| Formula | Space group | experimental value | Method | Remark | Result |
|---|---|---|---|---|---|
| P-AlTi3C | - | shear modulus 83.4 GPa (powder), Young's modulus 208.9 GPa (powder), Poisson's ratio 0.25 (powder), bulk modulus 140.4 GPa (powder) | r²SCAN | - | modulus of rigidity (G) 109 GPa; tensile modulus 267 GPa; Poisson ratio (ν) 0.23; crystallographic density Dx 4.19 g cm⁻³; bulk modulus of elasticity 162 GPa; universal anisotropic index 0.13 |
| Zr5Ga2Sb2 | Cmce | - | r²SCAN | - | unscreened intraband plasma energy 2.31 eV; unscreened plasma energy (minimum over polarisation directions) 2.19 eV; first (lowest) plasmon energy 16.60 eV; solar energy absorption of an opaque layer 50 %; T_lum (film thickness 10 nm) 30 %; width of the hyperbolic region 0.00 eV |
| Ti8Mo2Os | C2/m | - | r²SCAN | - | average atomic basin volume of titanium from Bader analysis 12.4 Å3; average atomic basin volume of molybdenum from Bader analysis 24.4 Å3; average atomic basin volume of osmium from Bader analysis 29.9 Å3 |
| Pu2SrK3O9 | Cm, No. 8 | - | r2SCAN+U | - | atomic volume 16 Å^3/atom |
| BeHf | Cmcm, No. 63 | - | r²SCAN | - | CIELAB lightness L* 76; CIE a* 0.00; CIELAB yellow-blue coordinate b* 12; C* 12 |
| CuHf4Si | P4/mcc, No. 124 | - | r²SCAN | - | atomic volume 19 Å^3/atom |
| HoTe3 (holmium tritelluride) | Cmcm, No. 63 | - | r2SCAN+rVV10 | - | average atomic basin volume of holmium from Bader analysis 17.0 Å3; average atomic basin volume of tellurium from Bader analysis 33.8 Å3 |
| K2MoI4O14 | C2/c | - | r²SCAN | - | electron effective mass along c 0.77 m0; conduction-band effective mass along b 3.7 m0; effective electron mass along a* 26 m0 |
| W2V2Nb | R-3m, No. 166 | - | r²SCAN | - | modulus of rigidity (G) 50.9 GPa; tensile modulus 142 GPa; Poisson ratio (ν) 0.40; crystallographic density Dx 12.2 g cm⁻³; bulk modulus of elasticity 230 GPa; universal anisotropic index 0.93 |
| PdCuRbF5 | Pnma, No. 62 | - | HSE | - | highest Cu on-site moment magnitude within atom-centered spheres 0.83 μB |
| YLa3O | Pm-3m, No. 221 | - | r2SCAN+rVV10 | - | λ at the reflectance dip 430 nm; reflectance at the dip minimum 61 % |
| Ru2FeV3 | Cmmm, No. 65 | - | r²SCAN | - | ρλ product along the least favorable axis 16.9 ×10⁻¹⁶ Ω m² |
| ReWZnLaBa3O12 | R3m, No. 160 | - | r²SCAN | - | closest Re–O contact distance 1.82 Å; closest W–O contact distance 1.85 Å; closest Zn–O contact distance 2.09 Å; closest La–O contact distance 2.55 Å; closest Ba–O contact distance 2.73 Å |
| ordered Hf0.5Zr4.5In | P4/mmm, No. 123 | - | r²SCAN | metallic, and in good metals electrons carry most of the heat | B/G 2.00; longitudinal speed of sound 4.67 km s⁻¹; S-wave velocity VS 2.56 km s⁻¹; vm 2.85 km s⁻¹; characteristic Debye temperature Θ 300 K; amorphous limit of the lattice thermal conductivity 0.68 W m-1 K-1 |
| CeCdAsO | P4/nmm | - | r²SCAN | - | electron effective mass m* 1.50 m0 |
| Pu3K4RbO12 | I4/m, No. 87 | - | r2SCAN+U | - | net spin moment μS from a spin-orbit calculation 4.68 μB per formula unit |